{"formula": "AlGaTe2", "sg": "Cm", "xc": "HSE06+D3(BJ)", "calculated band gap [eV]": 2.00}
{"formula": "Ru3Cu2Al5", "sg": "P2/m", "xc": "r²SCAN", "mean distance from the Cu site to its 14 nearest neighbours [Å]": 2.755}
{"formula": "hexagonal VScB4", "sg": "P6/mmm, No. 191", "xc": "MS-B86bl", "energy of formation [eV per atom]": -0.82}
{"formula": "YSi", "sg": "P21/m", "xc": "HSEsol", "density of states within about 0.4 eV of the Fermi level [states/eV per atom]": 0.420}
{"formula": "trigonal Cu2Ni", "sg": "P-3m1, No. 164", "case": "ε_[11-20] = +2.25%, uniaxial", "xc": "PBEsol", "density of states within about 0.2 eV of the Fermi level [states/eV per atom]": 0.600, "mean Fermi velocity [10⁵ m/s]": 4.710, "energy relative to the unstrained cell [meV/atom]": 3.607, "uniaxial stress, positive in tension [GPa]": 4.255}
{"formula": "orthorhombic GaAl3Ag4Sc4", "sg": "Imm2, No. 44", "xc": "r2SCAN+rVV10", "volume [Å³ per atom]": 18.5}
{"formula": "trigonal Pd2HfP2", "sg": "P-3m1, No. 164", "xc": "r²SCAN", "density [g/cm³]": 9.204, "mean distance to the nearest neighbour [Å]": 2.435, "lattice constant a [Å]": 3.900, "lattice constant c [Å]": 6.209, "mean distance from the Hf site to its 6 nearest neighbours [Å]": 2.689}
{"formula": "cubic Ag3TiTe4", "sg": "P-43m, No. 215", "xc": "r²SCAN", "density [g/cm³]": 5.450, "mean distance to the nearest neighbour [Å]": 2.701, "lattice constant a [Å]": 6.453, "mean distance from the Te site to its 4 nearest neighbours [Å]": 2.734}
{"formula": "orthorhombic RuTa", "sg": "Cmmm, No. 65", "xc": "r2SCAN-L", "volume [Å³ per atom]": 15.9, "lab value": "RuTa (P4/mmm): volume 15.79 Å³/atom (diffraction)"}
{"formula": "monoclinic CdK2Cl4", "sg": "C2/m, No. 12", "xc": "LDA", "remark": "doubtful: it relaxed to a cell whose proportions differ from the given one's by over 8%", "transverse speed of sound in a polycrystal [km/s]": 2.138, "elastic Debye temperature [K]": 243.6}
{"formula": "cubic Zn4PdNi3As4", "sg": "P-43m, No. 215", "xc": "MACE-MPA-0 (machine-learned potential)", "bulk modulus [GPa]": 107}
{"formula": "rhombohedral Ga4ZnAs4S", "sg": "R3m, No. 160", "xc": "r²SCAN", "calculated smallest direct gap [eV]": 1.040}
{"formula": "rhombohedral SnIn2S", "sg": "R-3m, No. 166", "xc": "PET-MAD-S 1.6 (machine-learned potential)", "shear modulus (Hill average) [GPa]": 9.86, "Young's modulus (Hill average) [GPa]": 27.56, "elastic constant C11 [GPa]": 62.44, "elastic constant C12 [GPa]": 35.57, "elastic constant C13 [GPa]": 41.78, "elastic constant C33 [GPa]": 45.11}
{"formula": "tetragonal Au2CaO4", "sg": "I4_1/a, No. 88", "xc": "r²SCAN", "volume [Å³ per atom]": 13.0, "lab value": "volume 12.86 Å³/atom (diffraction)"}
{"formula": "GaAl2BN4", "sg": "I-42m", "case": "-1% biaxial strain in the (001) plane", "xc": "r²SCAN", "lattice constant a [Å]": 4.203, "lattice constant c [Å]": 8.383, "density [g/cm³]": 4.274, "mean distance to the nearest neighbour [Å]": 1.720, "shortest distance from N to its first shell of neighbours [Å]": 1.613, "longest distance from N to its first shell of neighbours [Å]": 1.613}
{"formula": "monoclinic Ga2B2N2SbAs", "sg": "Cm, No. 8", "xc": "BEEF-vdW", "calculated band gap [eV]": 0.00}